First-principles data

Within G0W0 with the Bethe-Salpeter equation (from r2SCAN), ZrNF in P21/c, No. 14 is found to have a G0W0-BSE energy of the first direct exciton of 3.61 eV and a theoretical exciton binding energy included in the optical gap of 0.38 eV.

Within r2SCAN meta-GGA, Cu3TaTe2S2 in Cmm2, No. 35 is found to have a shear modulus of elasticity of 26 GPa and a Young's modulus of 63 GPa.

Within r2SCAN meta-GGA, the (331) C15 CaNi2 surface (remark: perhaps lowered by a distortion) is found to have a surface formation energy of 1.23 J/m2.

Within r2SCAN+rVV10, PrCd2Sn in P4/mmm, No. 123 (remark: 4f levels left out) is found to have a theoretical Eg of 0.00 eV.

Within r2SCAN meta-GGA, Fe8Al3 in R-3m is found to have a net spin moment of 1.77 μB/atom.

ScInF6 in R-3, No. 148 (start: r²SCAN) was studied in G0W0 from r2SCAN, where its minimum direct gap from r²SCAN-based G₀W₀ equals 10.52 eV and its energy difference between the lowest direct and fundamental quasiparticle gaps (G₀W₀, r²SCAN starting point) equals 0.00 eV.

CdIn2SiAs4 in I-42m, No. 121 was studied in r2SCAN+rVV10, where its density ρ equals 5.38 g/cm3, its formation energy ΔEcp relative to the most competing phases equals 4 meV per atom and its atomisation energy per atom equals 3.23 eV atom⁻¹.

the (10-11) hexagonal HfB2 surface was studied in r2SCAN meta-GGA, where its surface formation energy equals 3.05 J/m2.

Within r2SCAN+rVV10, ScTiO in P4/nmm, No. 129 is found to have a shear modulus of elasticity of 77 GPa and a Young's modulus of 199 GPa.

Within r2SCAN+rVV10, Zr5Sb3 in P63/mcm, No. 193 (remark: the magnetic order is undecided) is found to have a largest site-resolved magnetic moment of 0.22 Bohr magnetons, a μ0M of 0.09 T, a magnitude of the spin polarization at the Fermi level of 22 % and an energy change from FM to the most stable non-FM ordering of 2 meV per magnetic atom.

Within HSE06 hybrid DFT, PbHg2I6 in C2/c, No. 15 is found to have a theoretical Eg of 2.48 eV.

Experiment gives MoS2 (2H monolayer, P63/mmc) an ionisation energy of 6.02 eV (monolayer, UPS). Experiment gives MoS2 (P63/mmc) an electron affinity of 4 eV. The (0001) surface of 3R-MoS2 in R3m was studied in r2SCAN+rVV10, where its electron affinity at the semilocal level equals 4.41 eV and its ionisation energy I at the semilocal level equals 5.21 eV.